PBEsol predicts that CaY5Ni2N6 (space group P4mm) has a rigidity modulus of 91 GPa and an elastic modulus (E) of 228 GPa. r²SCAN+U+rVV10 predicts that ordered MnSn0.5Si0.5O3 (space group Pnma) has a largest atomic magnetic moment of 4.06 μB, a volume magnetization μ0M of 0.00 T and an energy of the lowest non-ferromagnetic order relative to the ferromagnetic state of -33 meV per magnetic atom. r²SCAN+rVV10 gives LuY5Cu6Ge6 (space group P31m) a bulk modulus K of 92 GPa. HSE06 gives BeMnO2 (space group Pna21) a largest atomic magnetic moment of 4.00 μB, a volume magnetization μ0M of 0.00 T and an energy of the lowest non-ferromagnetic order relative to the ferromagnetic state of -169 meV per magnetic atom. r²SCAN+rVV10 predicts that BaTe (space group Cmcm) has a volume per atom of 40 Å^3/atom. Measurements on BaTe (Fm-3m) find a volume of 42.62 Å³/atom (diffraction). r²SCAN predicts that Sr2MgO2(SO4) (space group P2_1) has a net magnetic moment μ of 0.0 Bohr magnetons per atom. r²SCAN+U gives SnV3O8 (space group P1) a net magnetic moment μ of 0.2 Bohr magnetons per atom. r²SCAN+rVV10 gives thallium gallium diselenide (space group I4/mcm) a rigidity modulus of 18 GPa and an elastic modulus (E) of 46 GPa.